First-principles data

Task: estimate the rVV10 result for trigonal VPtTe<sub>4</sub> in No. 164.
Answer: elastic constant C13 30.16 GPa, elastic constant C33 52.76 GPa, elastic constant C44 19.39 GPa, largest spin moment on one atom 1.792 μB and Poisson's ratio (Hill average) 0.340

Q: What does LDA give for trigonal CV<sub>2</sub> in No. 164 (+3.6% shear, axes [0001] and [1-100])?
A: The theoretical band gap is 0.00 eV.
In the lab, unstrained VC0.5 (alloy, orthorhombic, Pbcn) shows a band gap of 0 eV (a metal, no gap).

Q: What does SevenNet-0+D3(BJ) (machine-learned potential) give for O in P42/mnm (remark: doubtful: it relaxed to a cell whose proportions differ from the given one's by over 8%)?
A: The volume is 19.9 Å³/atom.

Task: estimate the r²SCAN result for tetragonal SrRuO<sub>3</sub> (monostrontium ruthenate) in No. 140 ((110) in-plane biaxial strain of +1%, no out-of-plane cell relaxation).
Answer: magnetic moment 0.40 μB/atom
Measurements on unstrained SrRuO3 (orthorhombic distorted perovskite (GdFeO3 type), Pnma) find a saturation moment per atom of 0.28 μB (high-field magnetization).

Q: What does PET-OMat-S (machine-learned potential) give for Rb3K3TeS2Se3 in R3 (-1.5% uniaxial strain along [1-100])?
A: The lowest optical phonon at the zone centre (negative if imaginary) is 35.73 cm⁻¹.

Q: What does PBEsol give for orthorhombic NaGeNO in No. 59?
A: The elastic Debye temperature is 637.4 K.

Q: What does TASK give for tetragonal TiMoCu in No. 129 ((100) biaxial strain, ε = -0.75%)?
A: The density of states within about 0.2 eV of the Fermi level is 0.456 states/eV per atom.

Q: What does SevenNet-l3i5 (machine-learned potential) give for tetragonal LaSc<sub>2</sub>Cu in No. 99?
A: The lowest optical phonon at the zone centre (negative if imaginary) is 59.80 cm⁻¹.

Task: estimate the AFQMC result for triclinic SbCl<sub>2</sub>Br in No. 1.
Answer: cohesive energy 2.557 eV/atom

Task: estimate the CHGNet 0.3.0 (machine-learned potential) result for cubic Ni<sub>4</sub>N (tetranickel nitride) in No. 221 ((001) biaxial strain, ε = +2.4%) (remark: without LO-TO splitting).
Answer: highest zone-center phonon 444 cm-1

Task: estimate the r²SCAN result for trigonal Fe<sub>3</sub>Al<sub>2</sub>Sn in No. 164.
Answer: volume 13.8 Å³/atom

Task: estimate the PBEsol result for tetragonal CaNiAsN in No. 129.
Answer: bulk modulus 112 GPa